Calculations on Rb2KHoF6 in I4/m with HSE06 yield a theoretical band gap of 7.21 eV.
Calculations on In2SnSTe2 in P3m1 with LDA yield a theoretical band gap of 0.00 eV.
Calculations on W2MoCrN4 in #187 with r2SCAN yield a theoretical band gap of 0.00 eV.
With PBEsol, we obtain for AgAlSe2 in P3m1 a theoretical band gap of 0.88 eV. In experiments on AgAlSe2 (chalcopyrite, I-42d), the band gap is 2.55 eV.
Calculations on 4H-gallium monoselenide (-2.4% [1-100] uniaxial strain) with HSE06+D3 yield a theoretical band gap of 2.01 eV. Measurements on GaSe (P63mc) find a band gap of 2.3 eV (film, 3 layers, 77 K, scanning tunnelling spectroscopy).
With WC, we obtain for wurtzite zinc telluride in #186 ((10-10) biaxial strain, ε = -2.4%) (remark: doubtful: the result may owe much to the strain of another method's geometry) a theoretical band gap of 1.13 eV. In experiments on ZnTe (P63mc), the band gap is 2.3 eV (nanostructure, micro-photoluminescence of single nanowires at room temperature).
Calculations on ordered Hf0.5Zr0.5I2Cl in #5 (+2% (001) biaxial strain, out-of-plane dimension fixed) with r2SCAN (remark: doubtful: the gap is so narrow that the bands may be crossed or inverted) yield a theoretical band gap of 0.05 eV.
Calculations on CIN in #160 with LDA yield a theoretical band gap of 4.41 eV.
Calculations on CaTiP2O8 in #12 ((100) biaxial strain, ε = +3.6%) with mTASK yield a theoretical band gap of 3.48 eV.
With r²SCAN+SOC, we obtain for Pd3S in Cmcm (-1.5% uniaxial strain along [100]) a theoretical band gap of 0.00 eV.
With HSE06, we obtain for K2GeBr6 in #87 a theoretical band gap of 2.22 eV.
With OFR2, we obtain for P2Se in P-3m1 a theoretical band gap of 0.00 eV.
With LDA, we obtain for ordered Ta0.5Nb0.5W3 in #65 a theoretical band gap of 0.00 eV.
With PBEsol, we obtain for NbPd2 in #71 (+1% [100] uniaxial strain) a theoretical band gap of 0.00 eV.
Calculations on Cr3Au5 in Cmmm (at 4 GPa) with PBEsol+DMFT (remark: not the ground state) yield a theoretical band gap of 0.00 eV.
With HSE06, we obtain for Ti8AgPdZn2 in #139 (-1% [001] uniaxial strain) a theoretical band gap of 0.00 eV.
Calculations on C4H6O2 in P21/c (at 3 GPa) with RS-DDH yield a theoretical band gap of 8.76 eV.
With SOGGA11, we obtain for BeHgGe2As4 in #39 (remark: doubtful: the gap is so narrow that the bands may be crossed or inverted) a theoretical band gap of 0.10 eV.
Calculations on HfZn7 in Fm-3m with rMS-RPBEl yield a theoretical band gap of 0.00 eV.
With optB88-vdW, we obtain for ordered LaRuSn0.5Si0.5 in #99 a theoretical band gap of 0.00 eV.
With r²SCAN+rVV10, we obtain for La4PtO8 in #65 (keeping the La4NiO8 lattice) a theoretical band gap of 1.80 eV.
Calculations on ordered Zr0.5Ti0.5Ni2Te3 in #6 with HSE06 yield a theoretical band gap of 0.00 eV.
With HSE06, we obtain for Ni5CdP in #123 a theoretical band gap of 0.00 eV.
With HSE06+D3, we obtain for HgBr (mercury monobromide) in #139 (keeping the HgCl lattice) a theoretical band gap of 2.67 eV.